Task: estimate the the learned potential PET-MAD, at its own relaxed structure and not DFT's result for Ba4CuO5 (P21/m).
Answer: equilibrium volume predicted by a machine-learned interatomic potential 19.37 A^3/atom, formation energy from a machine learning potential at its own optimized geometries -2.360 eV atom⁻¹ and MLIP energy above competing phases (MLIP-relaxed structures) 79 meV/atom

Task: estimate the the learned potential PET-OMATPES, at its own relaxed structure and not DFT's result for orthorhombic Pa2Ni5B4 (Fmmm, No. 69).
Answer: equilibrium volume predicted by a machine-learned interatomic potential 11.60 A^3/atom, formation energy from a machine learning potential at its own optimized geometries -0.378 eV atom⁻¹ and MLIP energy above competing phases (MLIP-relaxed structures) 167 meV/atom

Q: What does the learned potential PET-OMATPES, at its own relaxed structure and not DFT's give for tetragonal KPb2GdTe4 (I4/mmm, No. 139)?
A: The equilibrium volume predicted by a machine-learned interatomic potential is 34.97 A^3/atom, the formation energy from a machine learning potential at its own optimized geometries is -1.033 eV atom⁻¹ and the MLIP energy above competing phases (MLIP-relaxed structures) is 74 meV/atom.

Q: What does the learned potential PET-MAD, at its own relaxed structure and not DFT's give for monoclinic Li6Cu2ZnO6 (C2/m, No. 12)?
A: The equilibrium volume predicted by a machine-learned interatomic potential is 9.85 A^3/atom, the formation energy from a machine learning potential at its own optimized geometries is -1.593 eV atom⁻¹ and the MLIP energy above competing phases (MLIP-relaxed structures) is 57 meV/atom.

Q: What does the learned potential PET-OMATPES, at its own relaxed structure and not DFT's give for tetragonal CsV2O2F5 (I4_1, No. 80)?
A: The equilibrium volume predicted by a machine-learned interatomic potential is 18.52 A^3/atom, the formation energy from a machine learning potential at its own optimized geometries is -2.945 eV atom⁻¹ and the MLIP energy above competing phases (MLIP-relaxed structures) is 82 meV/atom.

Task: estimate the the learned potential PET-OMATPES, at its own relaxed structure and not DFT's result for Ni3Be3Si2B (P-62m).
Answer: equilibrium volume predicted by a machine-learned interatomic potential 9.48 A^3/atom, formation energy from a machine learning potential at its own optimized geometries -0.227 eV atom⁻¹ and MLIP energy above competing phases (MLIP-relaxed structures) 160 meV/atom

Task: estimate the the learned potential PET-MAD, at its own relaxed structure and not DFT's result for cubic TiAuAl (F-43m, No. 216).
Answer: equilibrium volume predicted by a machine-learned interatomic potential 18.69 A^3/atom, formation energy from a machine learning potential at its own optimized geometries -0.452 eV atom⁻¹ and MLIP energy above competing phases (MLIP-relaxed structures) 78 meV/atom

Task: estimate the the learned potential PET-OMATPES, at its own relaxed structure and not DFT's result for orthorhombic trimanganese tetraoxide (Pbam, No. 55).
Answer: equilibrium volume predicted by a machine-learned interatomic potential 10.17 A^3/atom, formation energy from a machine learning potential at its own optimized geometries -2.040 eV atom⁻¹ and MLIP energy above competing phases (MLIP-relaxed structures) 57 meV/atom
Experimentally, Mn3O4 (I41/amd) has a volume of 11.22 Å³/atom (diffraction) and a formation enthalpy of -1387.8 kJ/mol (298 K).